Computed values

We ran r2SCAN meta-GGA on Pd substituting for Cu in CuHf2Bi3 [P-4m2] (1 in 4) and found that its energy of substitution is -0.93 eV. When L12 MnNi3 [Pm-3m] is calculated with PBEsol+DMFT, the maximum long-time d-shell magnetic moment in the paramagnetic phase is 3.439 μB and the largest instantaneous d-shell magnetic moment is 3.620 μB. When a neutral Ta vacancy in Ta2Pt9Ag [P4/mmm] (24-atom cell) is calculated with r2SCAN meta-GGA, the average DOS within approximately ±0.4 eV of the Fermi level is 0.700 states/eV per atom. When VCu3SeS3 [R3m, no. 160] is calculated with r2SCAN meta-GGA, the effective mass of electrons is 1.76 m_e. When a (001)-oriented AuAsTe surface [C2/m, no. 12] (13.1-Å-thick slab) is calculated with PET-OMat-S (machine-learned potential), the E_surf is 0.04 J/m2. When the (10-11) surface of U2PN2 [P-3m1] (11.6 Å film) is calculated with DFT (PBEsol), the magnetic moment is 0.45 μB/atom. When Pt3Co [Pmmm, no. 47] is calculated with DFT (PBEsol), the average DOS within approximately ±0.2 eV of the Fermi level is 1.220 states/eV per atom, the mean Fermi velocity ⟨vF⟩ is 3.256 10⁵ m/s, the spin polarization near the Fermi level is -18.79 % and the largest local spin magnetic moment μ_spin is 1.978 μB. Measurements on Pt3Co (Pm-3m) find an ordered moment of 1.64 μB (for Co, polarized neutron diffraction). When CuRh4 [I4/m, no. 87] is calculated with MACE-MPA-0 (machine-learned potential), the isotropic shear modulus μ (Hill approximation) is 104.3 GPa, the VRH Young's modulus is 272.8 GPa, the single-crystal elastic constant C11 is 351.6 GPa, the single-crystal elastic constant C12 is 171.9 GPa, the single-crystal elastic constant C13 is 188.2 GPa and the single-crystal elastic constant C33 is 326.8 GPa. When the (001) surface of Cr2TeO6 [P42/mnm] (13.7 Å film) is calculated with HSE06 hybrid DFT, the E_vac − E_CBM is 5.68 eV. When a (001)-oriented GeO2 surface [C2/m, no. 12] (15.1-Å-thick slab) is calculated with AM05 (remark: doubtful: it includes the strain energy of another functional's geometry), the E_surf is 0.52 J/m2. When strontium incorporated on the praseodymium sublattice (SrPr) in Ni2PrGe2 [I4/mmm, no. 139] (1-in-5 replacement) is calculated with DFT (PBEsol), the spin polarization near the Fermi level is 51.70 % and the largest local spin magnetic moment μ_spin is 1.978 μB. We ran r2SCAN meta-GGA on zinc incorporated on the magnesium sublattice (ZnMg) in Ni4MgSb [F-43m, no. 216] (1-in-4 replacement) and found that its average DOS within approximately ±0.4 eV of the Fermi level is 0.928 states/eV per atom. When Mn3CeBa4O12 [R-3m, no. 166] is calculated with r2SCAN meta-GGA (remark: not the ground state), the largest local spin magnetic moment μ_spin is 2.480 μB. When the (001) surface of TaIrO4 [C2/m] (12.7 Å film) is calculated with OFR2 (remark: doubtful: it includes the strain energy of another functional's geometry), the E_surf is 1.32 J/m2. When AuZrGe2 [C2/m, no. 12] is calculated with HSE06 hybrid DFT, the average DOS within approximately ±0.4 eV of the Fermi level is 0.367 states/eV per atom. We ran r2SCAN+rVV10 on Cr3V5 [P4/mmm, no. 123] and found that its average DOS within approximately ±0.2 eV of the Fermi level is 1.180 states/eV per atom. We ran r2SCAN meta-GGA on zirconium incorporated on the ytterbium sublattice (ZrYb) (20-fold site) in Al2CuYb [C2/m, no. 12] (1-in-9 replacement) (remark: doubtful: two programs disagree under PBEsol) and found that its average DOS within approximately ±0.4 eV of the Fermi level is 2.262 states/eV per atom. When the (010) surface of InGa4P4As [Cm] (7.9 Å film) is calculated with r2SCAN meta-GGA, the VBM depth below vacuum is 5.50 eV. We ran DFT (PBEsol) on a neutral native gallium interstitial (Ga(i)) in GaBa2Si3 [Fmmm, no. 69] (24-atom supercell) and found that its average DOS within approximately ±0.4 eV of the Fermi level is 0.513 states/eV per atom. We ran r2SCAN meta-GGA on PtU [Cmcm, no. 63] (remark: doubtful: this method may have relaxed the cell to another structure than the given one) and found that its largest local spin magnetic moment μ_spin is 1.169 μB. We ran DFT-LDA on sulfur incorporated on the iodine sublattice (SI) (site 2 of 2) in Na5BrI4 [I4/mmm, no. 139] (1-in-12 replacement) (remark: doubtful: it includes the strain energy of another functional's geometry) and found that its energy of substitution is 2.85 eV. We ran HSE06 hybrid DFT on a neutral indium vacancy (VIn) (site 1 of 3) in In6Pd6Sr [C2/m, no. 12] (26-atom host supercell, chemical potentials taken from the elemental phases) (remark: doubtful: it includes the strain energy of another functional's geometry) and found that its E_f is 0.20 eV. We ran HSE06 hybrid DFT on zinc incorporated on the gallium sublattice (ZnGa) in MAX-phase GaTa2C (1-in-8 replacement) and found that its average DOS within approximately ±0.4 eV of the Fermi level is 0.287 states/eV per atom. We ran HSE06 hybrid DFT on the (110) surface of ScHfZn2 [Fm-3m] (6.9 Å film) and found that its theoretical energy band gap is 0.00 eV. When a neutral zirconium vacancy (VZr) (site 2 of 5) in GaIn3Zr12 [P4/mmm, no. 123] (32-atom supercell) is calculated with r2SCAN+SOC, the average DOS within approximately ±0.4 eV of the Fermi level is 0.895 states/eV per atom. We ran HSE06 hybrid DFT on phosphorus incorporated on the antimony sublattice (PSb) in Li3SbS4 [I-42m, no. 121] (1-in-8 replacement) and found that its theoretical maximum gap around the Fermi energy is 3.401 eV and its theoretical energy separation between the highest filled and lowest empty states is 3.401 eV. We ran DFT (PBEsol) on indium incorporated on the zinc sublattice (InZn) in GaZn2Ir2 [P4/mbm, no. 127] (1-in-12 replacement) and found that its energy of substitution is 0.23 eV. We ran SOGGA on a neutral barium vacancy (VBa) in GaZn3Ba [I4mm, no. 107] (25-atom host supercell, chemical potentials taken from the elemental phases) (remark: doubtful: it includes the strain energy of another functional's geometry) and found that its E_f is 3.36 eV. When calcium incorporated on the magnesium sublattice (CaMg) in MgO2 [Pa-3, no. 205] (1-in-16 replacement) is calculated with r2SCAN meta-GGA (remark: doubtful), the energy of substitution is -0.20 eV. When neutral oxygen at an interstitial site (O(i)) in ZnPt14V [P4/mmm, no. 123] (32-atom supercell) is calculated with r2SCAN meta-GGA, the displacement d_max of the most displaced host atom is 0.564 Å. We ran r2SCAN meta-GGA on silver incorporated on the cadmium sublattice (AgCd) in ZnCdO2 [Pna21, no. 33] (1-in-8 replacement) and found that its total spin magnetic moment of the cell is 1 μB and its largest local spin magnetic moment μ_spin is 0.308 μB. When a neutral iron vacancy (VFe) (3-fold site) in Fe6B2Si [Immm, no. 71] (36-atom host supercell, chemical potentials taken from the elemental phases) is calculated with optB88-vdW (remark: doubtful: it includes the strain energy of another functional's geometry), the E_f is 1.32 eV.